Simulation summary

compound  symmetry  system  theory  remark  result  expt.
Zn<sub>2</sub>HfSnN<sub>4</sub>  No. 7  at a pressure of 8 GPa  DFT-PBE  doubtful  hole effective mass m<sub>h</sub>* harmonically averaged over directions 0.516 m0  -
NaGaF<sub>4</sub>  No. 119  -  DFT-PBE  -  volumetric mass density 3.306 g/cm³; mean NN distance 1.938 angstrom; unit-cell edge length a 7.157 angstrom; lattice constant c 3.308 angstrom; average nearest-neighbor distance at the 8-coordinate Na site 2.575 angstrom  -
ZrSnS<sub>4</sub>  -  2D slab, +2% in-plane uniaxial strain perpendicular to the shortest lattice vector  MACE-MPA-0 (machine-learned potential)  -  total energy per atom referenced to zero strain 2.922 meV atom⁻¹; in-plane uniaxial stress (+ tensile, − compressive) 1.136 N/m  -
NbW<sub>3</sub>C<sub>4</sub>  No. 44  +3% isotropic strain within the (100) plane  MACE-MPA-0 (machine-learned potential)  -  atomic volume 11.0 Å3/atom  -
PrBiS2Cl2  P4mm  -  PBE+D3(BJ)  -  total magnetic moment per atom 0.33 μB per atom  -
B2 NiTi  Pm-3m  -  WC  -  computed band gap 0.00 eV  band gap 0 eV (austenite, metallic, no gap)
rutile TiO2  P42/mnm  -1.5% biaxial strain in the (001) plane  GFN1-xTB (tight binding)  -  atomic volume 9.1 Å3/atom  unstrained TiO2 (P42/mnm): volume 10.41 Å³/atom (diffraction)
MnPtAgPb  No. 129  -  DFT-PBEsol  -  DOS within ~0.4 eV of E<sub>F</sub> 0.430 states/eV per atom; degree of spin polarisation around E<sub>F</sub> -11.74 %; maximum spin magnetic moment on a single atom 3.878 Bohr magnetons; energy per atom referenced to the F-43m atomic arrangement 13.51 meV atom⁻¹  -
Lu<sub>4</sub>PdGe<sub>8</sub>  No. 25  at a pressure of 2.5 GPa  DFT-r2SCAN  -  computed band gap 0.00 eV  -
omeiite (OsAs2)  Pnnm  +1.5% biaxial strain in the (010) plane, other dimensions held  DFT-PBEsol  without LO-TO splitting  highest phonon wavenumber at q = 0 (without LO–TO splitting) 313 1/cm  -
LaPbAlNbO<sub>6</sub>  No. 119  -  DFT-r2SCAN  -  unit-cell edge length a 5.549 angstrom; lattice constant c 7.852 angstrom; volumetric mass density 7.720 g/cm³; mean NN distance 2.088 angstrom  -
ordered HgSe<sub>0.8</sub>Te<sub>0.2</sub>  No. 119  +1.5% [100] uniaxial strain, lateral dimensions fixed  optB88-vdW  -  total energy per atom referenced to zero strain 1.356 meV atom⁻¹; axial stress under uniaxial loading (tensile positive) 0.895 GPa  -
K5RbS6  Amm2  -4.5% biaxial strain in the (100) plane  PBE+D3  -  atomic volume 29.9 Å3/atom  -
HfMoN<sub>2</sub>  No. 12  -  SevenNet-l3i5 (machine-learned potential)  -  ΔH<sub>f</sub> -0.98 eV per atom  -
Ni<sub>2</sub>PtPd  No. 139  -  DFT-PBE  -  total magnetic moment per atom 0.54 μB per atom  -
MnZnSeTe  No. 156  -  PET-OMat-S (machine-learned potential)  not the ground state; without LO-TO splitting  highest phonon wavenumber at q = 0 (without LO–TO splitting) 168 1/cm  -